Q: What does SCAN give for Be1 Ta1 [Cmcm, no. 63] (lattice fixed to that of BeZr)?
A: The calculated energy gap is 0.00 eV.

Q: What does DFT (r2SCAN) give for RbScTe2 [P63/mmc]?
A: The ρ is 4.656 g/cc, the mean NN distance is 3.136 Å, the cell parameter a is 4.331 Å, the cell parameter along the c axis is 16.93 Å and the mean bond length between the Sc site and its 6 nearest neighbours is 2.973 Å.

Q: What does PET-OMat-S (machine-learned potential) give for Bi1 Ti2 [I4/mmm, no. 139] (+2% biaxial strain parallel to (100))?
A: The wavenumber of the lowest-lying optical phonon at the Brillouin zone centre (negative if imaginary) is 63.19 cm-1.

Task: estimate the AM05 result for TiNb2V [F-43m].
Answer: calculated energy gap 0.00 eV

Q: What does RPA@r²SCAN give for antiperovskite Ca3SnO [Pm-3m]?
A: The formation enthalpy is -1.75 eV per atom.

Q: What does optB86b-vdW give for ordered Hg₀.₇₅Mg₀.₂₅S [P-43m, no. 215]?
A: The mh* (harmonic average over directions) is 0.163 m0.

Q: What does optB88-vdW give for CdI2-type SiS₂ [P-3m1, no. 164] (uniaxial ε_[11-20] = +1%, ε⊥ = 0) (remark: without LO-TO splitting)?
A: The highest Γ-point phonon frequency is 545 cm-1.
Experiment gives unstrained SiS2 (bulk chain structure of edge-sharing tetrahedra, Ibam) a highest zone-centre phonon of 630 cm⁻¹ (Raman).

Q: What does DFT (r2SCAN) give for CoV2O6 [C2/m]?
A: The maximum local spin moment is 2.568 Bohr magnetons.
In experiments on CoV2O6 (C2/m), the ordered moment is 4.77 μB (for Co, including a large orbital part, at 4 K, by neutron diffraction, on a powder).

Task: estimate the PET-MAD-S 1.6 (machine-learned potential) result for As3 Ga1 In5 P1 Sb2 [P1, no. 1] (+1.2% biaxial strain parallel to (010)).
Answer: strain energy per atom 1.961 meV atom⁻¹ and average in-plane stress (σxx + σyy)/2 (tensile > 0) 0.874 GPa

Q: What does DFT-PBEsol give for As1 Sc4 Se3 [Cmmm, no. 65] (+3% biaxial strain parallel to (001), zero out-of-plane strain)?
A: The density of states within about 0.2 eV of the Fermi energy is 0.498 states/eV per atom, the strain energy per atom is 21.07 meV atom⁻¹ and the average in-plane stress (σxx + σyy)/2 (tensile > 0) is 5.316 GPa.

Task: estimate the DFT (r2SCAN) result for Ag1 Ca1 Sb1 Sr1 [F-43m, no. 216].
Answer: cell parameter a 7.747 Å, ρ 5.105 g/cc and mean NN distance 3.354 Å

Q: What does DFT-PBEsol give for B3 P2 Sb1 [P3m1, no. 156]?
A: The bulk modulus K is 139 GPa.

Q: What does DFT (r2SCAN) give for Br3 Cl1 H2 Sc2 [P3m1, no. 156]?
A: The mh* (harmonic average over directions) is 1.527 m0.

Task: estimate the DFT (r2SCAN) result for Ti2 W3 [R-3m, no. 166] (+3% biaxial strain parallel to (0001)).
Answer: atomic volume 16.4 A^3/atom

Q: What does hybrid DFT (HSE06) give for C1 Ge2 Si4 Sn1 [Cm, no. 8] (-4.5% biaxial strain parallel to (001))?
A: The calculated energy gap is 0.00 eV.

Q: What does rVV10 give for Cl4 Ir4 O3 S1 [P3m1, no. 156]?
A: The elastic stiffness constant C33 is 40.20 GPa, the elastic stiffness constant C44 is 15.78 GPa, the highest zone-center phonon frequency of the computed cell is 465.8 cm-1 and the Poisson's ratio (Voigt–Reuss–Hill average) is 0.299.

Task: estimate the vdW-DF-cx result for Rh2In3 [P-3m1] (at 16 GPa).
Answer: calculated energy gap 0.00 eV

Task: estimate the hybrid DFT (HSE06) result for Sc2 Si1 [Cmcm, no. 63] (remark: doubtful: it includes the strain energy of another functional's geometry).
Answer: formation enthalpy -0.68 eV per atom

Q: What does DFT-PBEsol give for Ag1 Ba1 O1 S1 [Pmmm, no. 47] (remark: doubtful: the cell and its end members may not have kept one structure)?
A: The enthalpy of mixing ΔH_mix from the P4/mmm end members BaAgO₂ and BaAgS₂ is 184.1 meV atom⁻¹.

Q: What does DFT (r2SCAN) give for I6 In2 Rb1 Y1 [R3, no. 146]?
A: The wavenumber of the lowest-lying optical phonon at the Brillouin zone centre (negative if imaginary) is 25.51 cm-1, the average high-frequency dielectric constant is 4.063 and the zero-frequency electronic refractive index (directional average) is 2.016.

Task: estimate the DFT-PBEsol result for ordered ZnS₀.₅Se₀.₅ [P3m1, no. 156].
Answer: wavenumber of the lowest-lying optical phonon at the Brillouin zone centre (negative if imaginary) 60.08 cm-1, lattice thermal conductivity at room temperature, averaged over x, y and z 17.47 W/m·K, lattice contribution to the thermal conductivity normal to the c axis at room temperature 17.75 W/m·K, lattice thermal conductivity in the c direction at room temperature 16.91 W/m·K and isotopically pure lattice thermal conductivity κ_pure at room temperature, averaged over x, y and z 18.30 W/m·K

Q: What does DFT-PBEsol give for Al1 Ga1 Ru3 W1 [I4/mmm, no. 139]?
A: The bulk modulus K is 248 GPa.

Q: What does hybrid DFT (HSE06) give for AlGaB2Sb3As [Pm] (remark: doubtful)?
A: The CBM effective mass is 0.26 m0.

Q: What does DFT-PBEsol give for As2 Cs2 K2 Zn1 [R-3m, no. 166]?
A: The bulk modulus K is 14 GPa.

Task: estimate the PET-OMAD-S (machine-learned potential) result for Hg4 Se2 Te5 Zn3 [R3m, no. 160] (+0.8% biaxial strain parallel to (11-20)).
Answer: strain energy per atom 0.933 meV atom⁻¹ and average in-plane stress (σxx + σyy)/2 (tensile > 0) 0.611 GPa

Task: estimate the DFT-PBEsol result for vacancy-ordered double perovskite Cs₂TeBr₆ [Fm-3m, no. 225].
Answer: wavenumber of the lowest-lying optical phonon at the Brillouin zone centre (negative if imaginary) 28.65 cm-1

Q: What does hybrid DFT (HSE06) give for Mg2Sn3S3Se2 [R-3m]?
A: The atomic volume is 23.1 A^3/atom.

Q: What does DFT (LDA) give for GeSiC2 [R3m]?
A: The calculated minimum vertical band gap is 2.089 eV.

Q: What does rVV10 give for Se2 V1 [P6₃mc, no. 186]?
A: The density of states within about 0.2 eV of the Fermi energy is 0.514 states/eV per atom, the spin polarisation of the electronic states near the Fermi level is -0.47 % and the maximum local spin moment is 0.799 Bohr magnetons.

Q: What does DFT (LDA) give for K1 Se1 [P6₃/mmc, no. 194]?
A: The atomic volume is 30.7 A^3/atom.

Q: What does rVV10 give for S7 Se3 Sn3 Ti2 [P3m1, no. 156]?
A: The wavenumber of the lowest-lying optical phonon at the Brillouin zone centre (negative if imaginary) is 15.08 cm-1.

Q: What does DFT (r2SCAN) give for Nb2 Zn1 [I4/mmm, no. 139] (remark: doubtful)?
A: The basal-plane Drude plasma energy ħω_p is 3.429 eV.